Q: What does LDA give for monoclinic Rb$_{2}$CsKAg$_{4}$S$_{4}$ (C2/m) (-1% isotropic strain within the (100) plane)?
A: The computed lowest direct bandgap is 0.320 eV.

Q: What does HSE give for tetragonal LiCo$_{2}$GaS$_{4}$ (I$\bar{4}$2m)?
A: The computed lowest direct bandgap is 3.559 eV and the highest spin moment of any atom is 2.560 Bohr magnetons.

Task: estimate the HISS result for tetragonal MgTe (P4$_{2}$/mnm).
Answer: computed lowest direct bandgap 3.656 eV
Experiment gives MgTe (F-43m) a band gap of 3.6 eV.

Task: estimate the evGW0@PBEsol result for monoclinic Cs$_{2}$CaCd$_{2}$Te$_{4}$ (C2/m).
Answer: computed lowest direct bandgap 2.565 eV

Task: estimate the r²SCAN result for orthorhombic LiTlCl$_{2}$ (Cmcm).
Answer: computed lowest direct bandgap 4.171 eV

Task: estimate the LDA result for rhombohedral Al$_{5}$P$_{3}$AsSb (R3m) (remark: doubtful: the gap is so narrow that the bands may be crossed or inverted).
Answer: computed lowest direct bandgap 0.681 eV

Q: What does evGW0@r²SCAN give for AgCNSe (Pnnm) (on the lattice of AgCNS)?
A: The computed lowest direct bandgap is 3.447 eV.

Task: estimate the HSE result for monoclinic Ba$_{2}$Ag$_{5}$AsSe$_{5}$S (Cm).
Answer: computed lowest direct bandgap 1.095 eV and orientationally averaged effective hole mass (harmonic average) 0.950 m_e

Q: What does r²SCAN give for tetragonal Na$_{2}$GeN$_{2}$ (I4/mmm) (+0.75% isotropic strain within the (100) plane)?
A: The computed lowest direct bandgap is 0.968 eV.

Task: estimate the optB88-vdW result for orthorhombic Zn$_{2}$Cd$_{3}$SSe$_{4}$ (Imm2).
Answer: computed lowest direct bandgap 0.700 eV

Task: estimate the HSE06+D3(BJ) result for trigonal InGa$_{2}$TeSe$_{2}$ (P3m1) (+1.2% isotropic strain within the (0001) plane).
Answer: computed lowest direct bandgap 0.673 eV, strain energy E$_{s}$ 2.416 meV/atom and average in-plane stress (tensile positive) 1.179 GPa

Q: What does r²SCAN give for FrInO2 (I-42d) (+2% uniaxial strain along [100])?
A: The computed lowest direct bandgap is 2.174 eV.